In (space group No. 194)
functional: PET-OMAD-S (machine-learned potential)
atomic volume: 26 Å³/atom
measured: In (I4/mmm): volume 26.02 Å³/atom (diffraction)

NiAl9 (space group P-6m2)
functional: PBEsol
atomic volume: 15 Å³/atom

TiSn2S3Se3, sheet, +0.5% uniaxial strain along a shortest lattice vector
functional: HSE06
remark: doubtful
ionization potential (IP): 6.6 eV

MgHgO2 (space group No. 38)
functional: MACE-MPA-0 (machine-learned potential)
bulk modulus: 87 GPa

Sr2HfTiO6 (space group No. 38)
functional: PBEsol+U
CBM effective mass: 1.81 m_e

chalcopyrite CuInSe2, -2% uniaxial strain along [001]
functional: r2SCAN
elastic strain energy: 1.175 meV atom⁻¹
σ (uniaxial, tension positive): -0.746 GPa

CsNaCl2 (space group Cmcm)
functional: PBE0@PBE
calculated E_gap: 6.9 eV

Cd3Te3O10 (space group No. 4)
functional: HSE06@PBE
calculated E_gap: 3.4 eV

w-BN (space group P63mc), -3% uniaxial strain along [11-20], other dimensions held
functional: HSE06@PBE
calculated E_gap: 6.3 eV
measured: unstrained BN (phase not stated): band gap 6.0 eV (indirect)

YScInN3 (space group No. 156), +3.6% shear strain between [11-20] and [0001]
functional: HSEsol
calculated E_gap: 2.1 eV

SnGeSb4Te8 (space group Cm), -1.2% biaxial strain in the (001) plane
functional: PET-OMat-S+D3(BJ) (machine-learned potential)
elastic strain energy: 2.066 meV atom⁻¹
mean biaxial stress (tension positive): -0.814 GPa

LiBeBi (space group No. 129)
functional: PBE
atomic volume: 19 Å³/atom

B2 RuAl (space group Pm-3m)
functional: RPBE
atomic volume: 14 Å³/atom
measured: volume 13.39 Å³/atom (diffraction)

BiSbS3 (space group C2/m)
functional: PBE+D3(BJ)
average distance from the S site to its first coordination shell: 2.765 Å

CuGaSeTe (space group No. 24)
functional: LDA
atomic volume: 23 Å³/atom

BaSr2Ti3O9 (space group No. 123), -1.6% biaxial strain in the (001) plane
functional: HSE03
calculated min. direct gap: 3.211 eV

MgGeAs2 (space group No. 122), on the lattice of MgSiAs2
functional: r²SCAN+D3(BJ)
CBM effective mass: 0.34 m_e

Zr3CN2 (space group No. 12)
functional: PBE
density of states within about 0.4 eV of the Fermi energy: 0.299 states/eV per atom
relative energy taking the C2/m atomic ordering with 44% unlike-species pairs as zero: 8.551 meV atom⁻¹

In4GaAl2P7 (space group No. 160), +1.5% uniaxial strain along [11-20]
functional: PBE
hole conductivity effective mass (directional harmonic mean): 0.193 m_e
elastic strain energy: 1.567 meV atom⁻¹
σ (uniaxial, tension positive): 1.410 GPa

GaVC2 (space group No. 156), +1% biaxial strain in the (0001) plane
functional: PBE
elastic strain energy: 1.631 meV atom⁻¹
mean biaxial stress (tension positive): 2.673 GPa

Sr2TiSnO6 (space group No. 87), +1.6% uniaxial strain along [100], other dimensions held
functional: PBEsol
calculated E_gap: 3.0 eV

SnPb5Si2 (space group No. 8)
functional: PBEsol
remark: doubtful: it includes the strain energy of another functional's geometry
E_form: 0.3 eV/atom

damiaoite (PtIn2)
functional: MS2
density of states within about 0.2 eV of the Fermi energy: 0.372 states/eV per atom
⟨vF⟩: 11.60 10⁵ m/s

Hf4S7Se (space group P3m1), -2.25% biaxial strain in the (0001) plane
functional: revPBE
CBM effective mass: 0.42 m_e